Simulation summary

Formula	Symmetry	Case	lab value	Theory	Volume [Å³ per atom]
orthorhombic NiWO4 (nickel tungstate)	Cmmm, no. 65	(010)-layered antiferromagnetic order	NiWO4 (P2/c): volume = 10.65 Å³/atom (diffraction)	rev-vdW-DF2	11
orthorhombic TiWO5	Pmn21, no. 31	-	-	LDA	13